Simulation summary

Bi3Al2Ga3Sb2 (space group C2) by HSE06 => atomic volume 30.8 Å3/atom
AuCaAs (space group P-6m2), +4.5% axial strain in the [1-100] direction by r2SCAN+D3(BJ)-ATM+SOC => atomic volume 22.6 Å3/atom
LaBa3O4 (space group C2/m) by HSE06 => atomic volume 19.8 Å3/atom
PdRh2MgB (space group P4/mmm) by SCAN => atomic volume 13.6 Å3/atom
HgNa2K2As2 (space group R-3m) by LDA => atomic volume 30.7 Å3/atom
YSi2NbO8 (space group I-4m2) by LDA => atomic volume 10.9 Å3/atom
BiAlO3 (space group P4mm) by r2SCAN+SOC => atomic volume 11.7 Å3/atom
RhIr6Ti (space group Fm-3m) by PET-OMat-S (machine-learned potential) => atomic volume 14.5 Å3/atom
Rh2RuCuZr8 (space group I4/mmm) by PBEsol => atomic volume 18.6 Å3/atom
KAsF6 (space group R-3) by SevenNet-0 (machine-learned potential) => atomic volume 15.2 Å3/atom [experimental value: volume 14.17 Å³/atom (291 K, diffraction)]
CuNaC2 (space group P4/mmm), -0.5% axial strain in the [100] direction by mBEEF => atomic volume 17.3 Å3/atom
thortveitite-type In2Si2O7, -1.6% axial strain in the [010] direction by PBEsol => atomic volume 11.9 Å3/atom [experimental value: unstrained In2Si2O7 (C2/m): volume 11.89 Å³/atom (300 K, diffraction)]
ThCa2S4 (space group Cmmm) by PET-MAD-S 1.6 (machine-learned potential) => atomic volume 27.7 Å3/atom
BiInO4 (space group Cmmm), biaxial ε_∥ = +0.75%, (001) plane by r2SCAN+D3(BJ) => atomic volume 13.4 Å3/atom
In2Al3NAs4 (space group Imm2) by r2SCAN+rVV10 => atomic volume 21.7 Å3/atom
MnAs4 (space group P-1) by HSE06 => atomic volume 17.8 Å3/atom
GaPdPtMg (space group Pmmm) by r2SCAN => atomic volume 14.9 Å3/atom
Ni2AuSn2 (space group P3m1), at 3 GPa by r2SCAN => atomic volume 16.5 Å3/atom
Na2CdI4 (space group Cmmm) by r2SCAN => atomic volume 37.0 Å3/atom
fluorite-type LaH2 (space group Fm-3m) by r2SCAN+SOC => atomic volume 15.2 Å3/atom [experimental value: volume 15.09 Å³/atom (diffraction)]
Be4HgSe2Te3 (space group R3m) by HISS => atomic volume 22.3 Å3/atom
Mg2K2AsP (space group P4mm), (1+1) SL by LDA => atomic volume 24.5 Å3/atom
zinc-blende BP, biaxial ε_∥ = -1.2%, (111) plane by GFN1-xTB (tight binding) => atomic volume 11.7 Å3/atom [experimental value: unstrained BP (F-43m): volume 11.77 Å³/atom (diffraction)]
SrCa2AuN (space group P4/mmm) by LAK => atomic volume 24.8 Å3/atom